Computed values

stannite-type Cu₂ZnSiTe₄
functional: r²SCAN+rVV10
calculated least direct gap: 0.59 eV
experimental value: band gap = 1.47 eV (tetragonal)

PrSbO₄ in P2₁/c, no. 14
functional: hybrid DFT (HSE06)
remark: 4f levels left out
calculated least direct gap: 4.13 eV
calculated band gap with spin-orbit coupling: 4.10 eV

Zn₈AlO₅(BO₃)₂(OH)₃ in C2, no. 5
functional: r²SCANh
calculated least direct gap: 3.89 eV
density: 3.92 g/cm³
energy above competing phases: 106 meV/atom

NbSiO₄ in I4₁/a, no. 88
functional: hybrid DFT (HSE06)
calculated least direct gap: 3.08 eV
calculated band gap with spin-orbit coupling: 2.94 eV

Ga₄GeSb₂Te in I4̄2m, no. 121
functional: hybrid DFT (HSE06)
calculated least direct gap: 0.83 eV

wurtz-kesterite Ag₂ZnSiS₄
functional: hybrid DFT (HSE06)
calculated least direct gap: 3.07 eV
experimental value: optical gap = 3.28 eV

Ti₉O₁₇ in P1̄, no. 2
functional: r²SCAN+U
calculated least direct gap: 0.65 eV

Sr2Ag2ZrS5 in C2/m
functional: DFT (r2SCAN)
calculated least direct gap: 0.90 eV

LiBiO3 in R-3
functional: hybrid DFT (HSE06)
calculated least direct gap: 3.09 eV
calculated band gap with spin-orbit coupling: 2.92 eV
density: 7.01 g/cm³
energy above competing phases: 62 meV/atom
experimental value: LiBiO3 (Pccn): optical gap = 1.7 eV (diffuse reflectance), optical gap = 1.8 eV (diffuse reflectance)

CaWO₄ in I4₁/a, no. 88
functional: hybrid DFT (HSE06)
calculated least direct gap: 5.83 eV
density: 6.05 g/cm³
energy above competing phases: -115 meV/atom
experimental value: density = 6.12 g/cm³ (scheelite, X-ray density)

ordered Mg₀.₂Cd₀.₈Te in I4̄m2, no. 119
functional: hybrid DFT (HSE06)
calculated least direct gap: 1.86 eV
calculated band gap with spin-orbit coupling: 1.56 eV

Li₃TaO₄ in P2/c, no. 13
functional: hybrid DFT (HSE06)
calculated least direct gap: 6.30 eV
experimental value: Li3TaO4 (alloy, Fm-3m): smallest direct gap = 4.95 eV (diffuse reflectance)